Task: estimate the PBEsol on HSE06 bands + spin-orbit coupling result for ordered ZnS0.5Te0.5 [No. 160] (uniaxially strained by -1% along [0001]).
Answer: spherically averaged electron mobility μn (300 K) 476.5 cm²/Vs, electron mobility along the stress direction at room temperature 495.1 cm²/Vs, mean electron mobility transverse to the applied stress at room temperature 467.2 cm²/Vs, Tr(μh)/3 at room temperature 188.2 cm²/Vs, 300 K mobility of holes in the loading direction 42.17 cm²/Vs and μp (⊥ stress, avg., 300 K) 261.2 cm²/Vs

Q: What does PBEsol on HSE06 bands + spin-orbit coupling give for AlB2N3 [No. 119] ((001) biaxial strain, ε = -0.8%)?
A: The spherically averaged electron mobility μn (300 K) is 515.6 cm²/Vs, the mean mobility of electrons parallel to the strained plane at room temperature is 464.1 cm²/Vs, the cross-plane electron mobility (normal to the strained plane, 300 K) is 618.4 cm²/Vs, the Tr(μh)/3 at room temperature is 78.94 cm²/Vs, the hole mobility at room temperature averaged over directions in the strained plane is 86.63 cm²/Vs and the hole mobility perpendicular to the strained plane at room temperature is 63.56 cm²/Vs.

Q: What does PBEsol on HSE06 bands + spin-orbit coupling give for B1 strontium sulphide ((001) biaxial strain, ε = +2.4%)?
A: The spherically averaged electron mobility μn (300 K) is 45.69 cm²/Vs, the mean mobility of electrons parallel to the strained plane at room temperature is 49.23 cm²/Vs and the cross-plane electron mobility (normal to the strained plane, 300 K) is 38.62 cm²/Vs.

Task: estimate the PBEsol on HSE06 bands + spin-orbit coupling result for CuAu-ordered Ga0.5Al0.5As.
Answer: spherically averaged electron mobility μn (300 K) 1361 cm²/Vs, μe in the basal plane at room temperature 1313 cm²/Vs, electron mobility μe in the c direction at room temperature 1455 cm²/Vs, electron mobility along the stress direction at room temperature 1455 cm²/Vs, mean electron mobility transverse to the applied stress at room temperature 1313 cm²/Vs and Tr(μh)/3 at room temperature 223.9 cm²/Vs

Q: What does PBEsol on HSE06 bands + spin-orbit coupling give for zinc-blende boron arsenide?
A: The spherically averaged electron mobility μn (300 K) is 1346 cm²/Vs, the electron mobility along the stress direction at room temperature is 1346 cm²/Vs, the mean electron mobility transverse to the applied stress at room temperature is 1346 cm²/Vs, the Tr(μh)/3 at room temperature is 2125 cm²/Vs, the 300 K mobility of holes in the loading direction is 2125 cm²/Vs and the μp (⊥ stress, avg., 300 K) is 2125 cm²/Vs.

Task: estimate the PBEsol on HSE06 bands + spin-orbit coupling result for rutile germanium oxide ((100) biaxial strain, ε = +4.5%).
Answer: spherically averaged electron mobility μn (300 K) 506.3 cm²/Vs, mean mobility of electrons parallel to the strained plane at room temperature 553.0 cm²/Vs and cross-plane electron mobility (normal to the strained plane, 300 K) 412.9 cm²/Vs

Q: What does PBEsol on HSE06 bands + spin-orbit coupling give for wurtzite aluminum nitride [No. 186] (under an applied pressure of 4.5 GPa)?
A: The spherically averaged electron mobility μn (300 K) is 715.3 cm²/Vs, the μe in the basal plane at room temperature is 836.6 cm²/Vs, the electron mobility μe in the c direction at room temperature is 472.5 cm²/Vs, the Tr(μh)/3 at room temperature is 66.04 cm²/Vs, the μh,ab (300 K) is 26.92 cm²/Vs and the hole mobility μh along [001] at room temperature is 144.3 cm²/Vs.
In experiments on AlN (P63mc) at ambient pressure, the electron mobility is 426 cm²/(V s) and the hole mobility is 14 cm²/(V s) (298 K). In experiments on AlN (wurtzite, P63mc) at ambient pressure, the hole mobility is 14 cm²/(V s) (300 K, intrinsic).

Task: estimate the PBEsol on HSE06 bands + spin-orbit coupling result for zinc-blende boron phosphide (under an applied pressure of 5 GPa).
Answer: spherically averaged electron mobility μn (300 K) 1335 cm²/Vs and Tr(μh)/3 at room temperature 988.5 cm²/Vs
Measurements on BP (F-43m) at ambient pressure find an electron mobility of 120 cm²/(V s) (300 K, drift mobility, purest material) and a hole mobility of 500 cm²/(V s) (300 K, drift mobility, purest material).

Q: What does PBEsol on HSE06 bands + spin-orbit coupling give for rock-salt barium selenide (under an applied pressure of 1 GPa)?
A: The spherically averaged electron mobility μn (300 K) is 43.66 cm²/Vs.

Q: What does PBEsol on HSE06 bands + spin-orbit coupling give for GaAl2BN4 [No. 121]?
A: The spherically averaged electron mobility μn (300 K) is 630.8 cm²/Vs, the μe in the basal plane at room temperature is 746.2 cm²/Vs, the electron mobility μe in the c direction at room temperature is 400.1 cm²/Vs, the mean mobility of electrons parallel to the strained plane at room temperature is 573.1 cm²/Vs, the cross-plane electron mobility (normal to the strained plane, 300 K) is 746.2 cm²/Vs and the Tr(μh)/3 at room temperature is 51.85 cm²/Vs.

Task: estimate the PBEsol on HSE06 bands + spin-orbit coupling result for rock-salt barium sulphide ((001) biaxial strain, ε = -2%).
Answer: spherically averaged electron mobility μn (300 K) 44.77 cm²/Vs, mean mobility of electrons parallel to the strained plane at room temperature 44.72 cm²/Vs and cross-plane electron mobility (normal to the strained plane, 300 K) 44.88 cm²/Vs

Q: What does PBEsol on HSE06 bands + spin-orbit coupling give for cubic indium(III) phosphide [No. 216]?
A: The spherically averaged electron mobility μn (300 K) is 3661 cm²/Vs, the mean mobility of electrons parallel to the strained plane at room temperature is 3661 cm²/Vs, the cross-plane electron mobility (normal to the strained plane, 300 K) is 3661 cm²/Vs, the Tr(μh)/3 at room temperature is 168.0 cm²/Vs, the hole mobility at room temperature averaged over directions in the strained plane is 168.0 cm²/Vs and the hole mobility perpendicular to the strained plane at room temperature is 168.0 cm²/Vs.
Experimentally, it has an electron mobility of 5400 cm²/(V s) (300 K, handbook's upper value for pure samples) and a hole mobility of 0.015 m²/(V s) (zincblende, 298 K).